DFT results

Task: estimate the r2SCAN+rVV10 result for La (P4/mmm).
Answer: maximum on-site magnetic moment 0.40 μB, magnetisation μ_0M 0.00 T, absolute value of the spin polarization at E_F 0.00 % and energy of the lowest non-ferromagnetic order relative to the ferromagnetic state -22 meV per magnetic atom

Task: estimate the r2SCAN+rVV10 result for Bi2Se3 (Pmmn).
Answer: V/N 30.1 Å^3/atom
As measured, Bi2Se3 (R-3m) has a volume of 28.38 Å³/atom (diffraction).

Q: What does r2SCAN meta-GGA give for Li2HgSiO4 (Pc)?
A: The magnetic moment per atom is 0.00 μ_B/atom.

Task: estimate the band alignment in G0W0 (on r2SCAN's bands) result for the (110) surface plane of InGa2AlO6 (C2/c) (remark: about 0.6 eV more on a face of like energy).
Answer: ionization energy (G0W0) 8.60 eV

Task: estimate the r2SCAN meta-GGA result for Rh2O3(II)-type In2O3.
Answer: crystallographic density D_x 7.47 g cm⁻³, decomposition energy (negative if stable) 39 meV per atom and cohesive energy per atom 4.48 eV/atom
When In2O3 (Ia-3) is measured, the cohesive energy is 4.46 eV per atom (heats of formation). When In2O3 (cubic, Ia-3) is measured, the density is 7.18 g/cm³ (298 K).

Q: What does r2SCAN meta-GGA give for Co4Pt4Cu (C2/m)?
A: The V/N is 13.2 Å^3/atom.

Q: What does r2SCAN meta-GGA give for Hf3Nb2Si3 (P63/mcm)?
A: The calculated E_g is 0.00 eV.

Task: estimate the r2SCAN meta-GGA result for the (100) surface plane of Ba2(O2)2·H2O (Fmm2).
Answer: E_surf 0.10 J/m²

Task: estimate the r2SCAN meta-GGA result for MgMn6Si6 (P6/mmm).
Answer: maximum on-site magnetic moment 2.26 μB, magnetisation μ_0M 0.00 T, absolute value of the spin polarization at E_F 0.00 % and energy of the lowest non-ferromagnetic order relative to the ferromagnetic state -9 meV per magnetic atom

Q: What does r2SCAN meta-GGA give for Sr3Pb2SnTe6 (C2/m)?
A: The V/N is 36.2 Å^3/atom.

Task: estimate the r2SCAN meta-GGA result for the (103) surface plane of Sc2CrO6 (I-42m) (on: anion).
Answer: anion-site hydrogen adsorption energy ΔE_ads -0.54 eV

Q: What does r2SCAN meta-GGA give for Rb4BaCa3Zr2O10 (C2)?
A: The heat of formation is -2.81 eV/atom.

Task: estimate the HSE06 hybrid DFT result for Cs8Mg32Sb3As21 (P4/mmm).
Answer: calculated band gap including spin-orbit coupling 1.52 eV

Q: What does r2SCAN meta-GGA give for Y3W2SbO12 (Pc)?
A: The calculated E_g is 2.15 eV.

Task: estimate the HSE06 (on a learned potential's structures, which DFT didn't relax again where its forces were small, with any size correction from that potential's own relaxations, and in HSE06's lattice) result for chrysoberyl (BeAl2O4) (ion: Cu, by: interstitial, directions: 1).
Answer: copper interstitial migration energy along the most favorable pathway (HSE06) 1.25 eV

Q: What does r2SCAN+rVV10 give for BiIn2O2F5 (Pnma)?
A: The crystallographic density D_x is 7.27 g cm⁻³, the decomposition energy (negative if stable) is 52 meV per atom and the cohesive energy per atom is 4.23 eV/atom.

Q: What does band alignment (HSE06, as a correction to r2SCAN) give for the (10-10) surface plane of SbSi6N7 (P31c) (against: Si)?
A: The CBO with respect to Si (HSE06) is 2.08 eV, the hole barrier height from Si (HSE06) is 0.33 eV and the HSE06 carrier barrier min(ΔE_c, ΔE_v) from Si is 0.33 eV.

Q: What does r2SCAN+U give for FeAsO4 (P-1)?
A: The calculated smallest direct band-gap energy E_g,dir is 3.12 eV.

Q: What does r2SCAN+rVV10 give for the (40-1) surface plane of Cd4(NO3)F7 (Cm) (remark: a learned potential puts a cut that couldn't be used 0.30 J/m² lower)?
A: The electron affinity χ from a semilocal functional is 4.65 eV and the ionisation potential from a semi-local functional is 7.50 eV.

Task: estimate the r2SCAN+rVV10 result for Cd4TeS7 (R3).
Answer: V/N 22.2 Å^3/atom

Task: estimate the r2SCAN meta-GGA result for an interstitial He atom in K2HfO3 (Pnma) (remark: in a cell of 24 atoms).
Answer: interstitial helium binding energy -0.54 eV and volume change on inserting one He atom 8.3 Å^3

Q: What does the study of a defect in HSE06 (with r2SCAN's lattice and size correction) give for an interstitial H atom in chalcopyrite ZnSiAs2?
A: The HSE06 donor ionization energy is 0.88 eV, the defect acceptor ionization energy E_A − E_V calculated with HSE06 is 0.91 eV, the HSE06 energy separation between the deepest defect level and the nearest band edge is 0.88 eV and the H⁺ interstitial formation energy at the valence band edge with respect to gas-phase H2 (HSE06 hybrid functional) is 1.11 eV.

Q: What does r2SCAN+rVV10 give for CsIn2Te4 (C2/m)?
A: The magnetic moment per atom is 0.00 μ_B/atom.

Q: What does r2SCAN meta-GGA give for the (110) surface of Hf2Rh2In (P4/mbm)?
A: The r2SCAN-calculated energy of nondissociative adsorption of CH4 is -0.21 eV.